Calculations on rhombohedral Sr<sub>2</sub>BiSbO<sub>6</sub> (No. 148) (under 12 GPa pressure) with N12 yield an effective mass of electrons of 0.52 m0. Calculations on ζ′-Au<sub>5</sub>Sn (biaxially strained by -1.5% in the (11-20) plane) with r²SCAN yield a unit cell dimension a of 5.105 Å, a unit cell dimension c of 14.31 Å, a ρ of 16.71 g cm⁻³, a ⟨d<sub>NN</sub>⟩ of 2.901 Å, a d<sub>min</sub>(Sn–first shell) of 2.919 Å and a longest Sn bond length in the first coordination shell of 3.025 Å. When unstrained Au5Sn (ζ', R32) is measured, the density is 16300 kg/m³. When unstrained Au5Sn (R32) is measured, a = 5.092, c = 14.333 Å (diffraction). Calculations on monoclinic Ba<sub>2</sub>GeO<sub>4</sub> (No. 14) with GGA-PBEsol yield a theoretical min. direct gap of 4.173 eV. Calculations on tetragonal CaAg<sub>2</sub>GeS<sub>4</sub> (No. 121) (-1.5% axial strain in the [001] direction) with r²SCAN yield an atomic volume of 21.5 Å³ per atom. With MACE-MPA-0 (machine-learned potential), we obtain for rhombohedral KPdF<sub>6</sub> (No. 166) an atomic volume of 17.7 Å³ per atom. With LDA, we obtain for rhombohedral LiRhSe<sub>2</sub> (No. 166) a lowest zone-centre optic mode frequency (negative when imaginary) of 165.3 cm-1. Calculations on orthorhombic Li<sub>9</sub>BiSb<sub>2</sub> (No. 71) with r²SCAN yield a theoretical min. direct gap of 1.066 eV. Calculations on tetragonal Mg<sub>3</sub>BN<sub>3</sub> (No. 123) (biaxially strained by -2% in the (001) plane) with r²SCAN yield an atomic volume of 10.3 Å³ per atom. Experiment gives unstrained Mg3BN3 (P63/mmc) a volume of 12.46 Å³/atom (diffraction). With TM, we obtain for ZrNi2Si2 (I4/mmm) (-1% biaxial strain in the (001) plane) a density of states N(E) averaged over approximately E<sub>F</sub> ± 0.2 eV of 0.631 states/eV per atom, an elastic strain energy of 2.321 meV per atom and an average of the two in-plane principal stresses (tension taken as positive) of -2.530 GPa. Calculations on trigonal Fe<sub>2</sub>Si (No. 164) with LDA yield a density of states N(E) averaged over approximately E<sub>F</sub> ± 0.2 eV of 0.642 states/eV per atom, a spin polarization near the Fermi level of 38.54 %, a largest atomic spin magnetic moment of 2.418 μB, a magnetocrystalline anisotropy K per atom (K > 0 for an easy axis) of -0.047 meV per atom, a K<sub>MCA</sub> (> 0 for an easy axis) of -0.750 MJ/m³ and an orbital part of the moment on the most strongly magnetic element of 0.015 μB. Calculations on orthorhombic In<sub>2</sub>Al<sub>3</sub>PAs<sub>4</sub> (No. 44) with r²SCAN yield an effective mass of electrons of 0.12 m0. Calculations on trigonal TiW<sub>3</sub>S<sub>4</sub>Se<sub>4</sub> (No. 156) with rVV10 yield a bulk modulus B of 52 GPa. With GGA-PBEsol, we obtain for ε-FeSi (+1.5% axial strain in the [110] direction) an elastic strain energy of 2.714 meV per atom and a uniaxial stress (+ tensile, − compressive) of 5.443 GPa. With PET-OMat-S (machine-learned potential), we obtain for CeFe2Zn3 (P6/mmm) an atomic volume of 16.1 Å³ per atom. With HSE, we obtain for tetragonal FeGaAl (No. 107) (under 8 GPa pressure) a theoretical min. direct gap of 1.548 eV. Calculations on tetragonal RuCoCuAl (No. 99) with GGA-PBEsol yield a magnetic moment per atom of 0.40 μ_B/atom. Calculations on tetragonal Ti<sub>2</sub>WHf<sub>3</sub> (No. 123) with MACE-MPA-0 (machine-learned potential) (remark: without LO-TO splitting) yield a highest optical phonon frequency at Γ of 163 cm-1. Calculations on monoclinic MoPd<sub>3</sub>Ni (No. 15) with optPBE-vdW yield a density of states N(E) averaged over approximately E<sub>F</sub> ± 0.2 eV of 0.915 states/eV per atom. Calculations on CsAgF6 (R-3) with GGA-PBEsol (remark: doubtful) yield an effective mass of electrons of 3.23 m0. Calculations on orthorhombic TiCo<sub>4</sub>Ga<sub>3</sub> (No. 47) with MACE-MPA-0 (machine-learned potential) yield a G<sub>H</sub> of 72.41 GPa, a polycrystalline Young's modulus (Hill) of 191.1 GPa, a VRH Poisson's ratio of 0.320, a longitudinal sound speed in the polycrystalline material of 5.715 km/s, a transverse elastic wave velocity in the polycrystal of 2.941 km/s and a Debye temperature from elastic constants of 425.7 K. With GGA-PBEsol, we obtain for tetragonal SrPtCuGe<sub>2</sub> (No. 119) an atomic volume of 19.0 Å³ per atom. Calculations on orthorhombic LuVAsO (No. 51) with r²SCAN yield a magnetic moment per atom of 0.00 μ_B/atom. Calculations on Ti2N2O (Cmc21) with SevenNet-l3i5+D3(BJ) (machine-learned potential) yield an atomic volume of 16.3 Å³ per atom. With LDA, we obtain for trigonal KLi<sub>2</sub>IrH<sub>6</sub> (No. 164) (remark: without LO-TO splitting) a highest optical phonon frequency at Γ of 2097 cm-1.